First-principles data

PBE gives TaSCl3 (space group Immm) a formation energy of -1.2 eV per atom.

r2SCAN+rVV10 gives calcium thorium iodide (Ca2ThI6) (space group P3m1) a density of 5.11 g/cm³, an energy above competing phases of 30 meV/atom and a cohesive energy of 3.75 eV/atom.

Measurements on NaInS2 (R-3m) find a volume of 20.76 Å³/atom (diffraction). PBE gives the sodium indium sulfide NaInS$_2$ (space group R$\bar{3}$m, no. 166) a volume of 22 Å³ per atom.

Experiment gives AlP (F-43m) an electronic permittivity of 7.5 (300 K). r2SCAN, on the structure from r2SCAN predicts that wurtzite AlP has an electronic permittivity in r2SCAN of 7.37.

r2SCAN+rVV10 gives BaCaP2O6 (space group P312) a volume of 16 Å³ per atom.

r2SCAN predicts that cesium manganese hydride (Cs3MnH5) (space group I4/mcm) has a density of 3.49 g/cm³, an energy above competing phases of -28 meV/atom and a cohesive energy of 2.14 eV/atom.

r2SCAN gives the Eu-Mg-Pd compound EuMg$_2$Pd (space group Cmcm, no. 63) a volume of 24 Å³ per atom.

r2SCAN predicts that the Pa-Os compound PaOs (space group Cmcm, no. 63) has a magnetic moment of 0.0 μB per atom.

r2SCAN predicts that Ta$_2$WB$_2$P$_2$ (space group P6$_3$/mmc, no. 194) has a bulk modulus of 261 GPa.

r2SCAN+rVV10 predicts that SrCu2Cl6 (space group P-1) has a magnetic moment of 0.0 μB per atom.

r2SCAN+rVV10 predicts that Ba$_3$Yb$_2$O$_5$Cl$_2$ (space group I4/mmm, no. 139) has a density of 6.49 g/cm³, an energy above competing phases of -35 meV/atom and a cohesive energy of 5.59 eV/atom.

PBE predicts that Li2Y2Ag (space group P4/nmm) has a density of 4.18 g/cm³, an energy above competing phases of 28 meV/atom, a cohesive energy of 2.93 eV/atom and a states at Fermi level of 0.92 per eV per atom.

vdW-DF-cx gives rhombohedral PbZrO$_3$ (space group R3c, no. 161) a magnetic moment of 0.0 μB per atom.

r2SCAN+U predicts that the potassium manganese oxide KMn$_2$O$_4$ (space group P2$_1$/m, no. 11) has a formation energy of -2.0 eV per atom.

r2SCAN gives Rh3Te2 (space group Cmcm) a density of 10.39 g/cm³, an energy above competing phases of 36 meV/atom, a cohesive energy of 4.45 eV/atom and a states at Fermi level of 0.62 per eV per atom.

r2SCAN+U predicts that the calcium chromium oxide Ca$_2$CrO$_3$ (space group Immm, no. 71) has a magnetic moment of 0.0 μB per atom.